{"formula": "Pd8Te", "sg": "I4/mmm", "case": "+2% uniaxial strain along [001]", "xc": "hybrid DFT (HSE06)", "volume [Å³/atom]": 15.6}
{"formula": "C₂HgN₂S₂", "sg": "P2₁/c, #14", "xc": "r2SCAN+D3(BJ)", "calculated band gap [eV]": 2.68}
{"formula": "CdZn3Te4", "sg": "R3m", "case": "+4.5% uniaxial strain along [11-20]", "xc": "hybrid DFT (HSE06)", "calculated smallest direct gap [eV]": 1.764}
{"formula": "ZrSn2Se6", "sg": "R-3", "case": "on the lattice of TiSn2Se6", "xc": "vdW-DF-cx", "density of states within about 0.2 eV of the Fermi level [states/eV per atom]": 0.353}
{"formula": "NbVO₅", "sg": "Ama2, #40", "xc": "DFT (r2SCAN)", "formation energy [eV/atom]": -2.63}
{"formula": "PdNi3Ge2", "sg": "P4mm", "xc": "WC", "density of states within about 0.2 eV of the Fermi level [states/eV per atom]": 0.211}
{"formula": "NiO2F", "sg": "C2221", "xc": "vdW-DF-C09", "formation energy [eV/atom]": -1.07}
{"formula": "Sr₂GeN₂F₂", "sg": "P3̄m1, #164", "xc": "DFT (LDA)", "mean electron effective mass [m_e]": 0.58}
{"formula": "ordered Pb₂TeBr₁.₅Cl₀.₅", "sg": "Cm, #8", "xc": "MS-B86bl", "remark": "doubtful: it includes the strain energy of another functional's geometry", "formation energy [eV/atom]": -0.66}
{"formula": "In2GaAl3As4Sb2", "sg": "Cm", "xc": "WC", "remark": "doubtful: it includes the strain energy of another functional's geometry", "energy of mixing from In3Al3As4Sb2 and Ga3Al3As4Sb2 in the Cm structure [meV/atom]": 17.63}
{"formula": "SrLaPt2Ga2", "sg": "P-3m1", "xc": "DFT (r2SCAN)", "phonon-limited resistivity at 300 K [μΩ cm]": 29.5}
{"formula": "Pt2Si2S3O3", "sg": "Cm", "xc": "r2SCAN+rVV10", "mean electron effective mass [m_e]": 0.79}
{"formula": "PbLaAuSeTe₂", "sg": "Cmcm, #63", "xc": "DFT (PBEsol)", "volume [Å³/atom]": 28.4}
{"formula": "Pd₃In₂", "sg": "I4/mmm, #139", "xc": "vdW-DF-C09", "remark": "doubtful: it includes the strain energy of another functional's geometry", "formation energy [eV/atom]": -0.45}
{"formula": "TaCuAl", "sg": "Imma", "xc": "hybrid DFT (HSE06)", "density of states within about 0.4 eV of the Fermi level [states/eV per atom]": 0.403}
{"formula": "W₃In", "sg": "Pm3̄n, #223", "xc": "DFT (r2SCAN)", "formation energy [eV/atom]": 0.39}
{"formula": "AlCu", "sg": "Cm, #8", "experiment": "AlCu (C2/m): volume = 14.03 Å³/atom (diffraction)", "xc": "DFT (PBEsol)", "volume [Å³/atom]": 13.1}
{"formula": "Ni3SnN", "sg": "Pm-3m", "case": "-1.5% biaxial strain in the (111) plane", "xc": "hybrid DFT (HSE06)", "density of states within about 0.2 eV of the Fermi level [states/eV per atom]": 0.316}
{"formula": "4H hexagonal Ag", "case": "-1.2% uniaxial strain parallel to [112̄0]", "xc": "hybrid DFT (HSE06)", "lowest optical phonon at the zone centre (negative if imaginary) [cm⁻¹]": 42.36}
{"formula": "chalcopyrite ZnSiAs2", "sg": "I-42d", "experiment": "electron mobility = 40 cm²/(V s) (1e+09 carriers per cm³, 298 K), electron mobility = 40 cm²/(V s) (1e+09 carriers per cm³, 298 K, n-type, non-stoichiometric), electron mobility = 40 cm²/(V s) (300 K, undoped), hole mobility = 50 cm²/(V s), hole mobility = 50 cm²/(V s) (chalcopyrite, 4e+14 carriers per cm³, 298 K, p-type, undoped)", "xc": "PBEsol on HSE06 bands + SOC", "electron mobility at 300 K (mean over directions) [cm²/(V s)]": 418.9, "electron mobility at 300 K (in the basal plane) [cm²/(V s)]": 500.2, "electron mobility at 300 K (along c) [cm²/(V s)]": 256.4, "hole mobility at 300 K (mean over directions) [cm²/(V s)]": 662.3, "hole mobility at 300 K (in the basal plane) [cm²/(V s)]": 545.4, "hole mobility at 300 K (along c) [cm²/(V s)]": 896.0}
{"formula": "rutile MgF₂", "experiment": "band gap = 12.4 eV (reflectance)", "xc": "hybrid DFT (HSE06)", "calculated smallest direct gap [eV]": 9.381}
{"formula": "Ru₃Zn", "sg": "P4/mmm, #123", "xc": "MACE-MPA-0 (machine-learned potential)", "elastic constant C44 [GPa]": 145.5, "Poisson's ratio (Hill average)": 0.301, "longitudinal speed of sound in a polycrystal [km/s]": 5.846, "transverse speed of sound in a polycrystal [km/s]": 3.121, "elastic Debye temperature [K]": 431.4}
{"formula": "ordered CaGe₀.₅Si₀.₅N₂", "sg": "I4̄, #82", "xc": "DFT (PBEsol)", "calculated smallest direct gap [eV]": 3.678}
{"formula": "Ti4Zr4BiSb3", "sg": "Amm2", "xc": "DFT (LDA)", "remark": "doubtful: it includes the strain energy of another functional's geometry", "energy of mixing from TiZrBi and TiZrSb in the I4/mmm structure [meV/atom]": 2.227}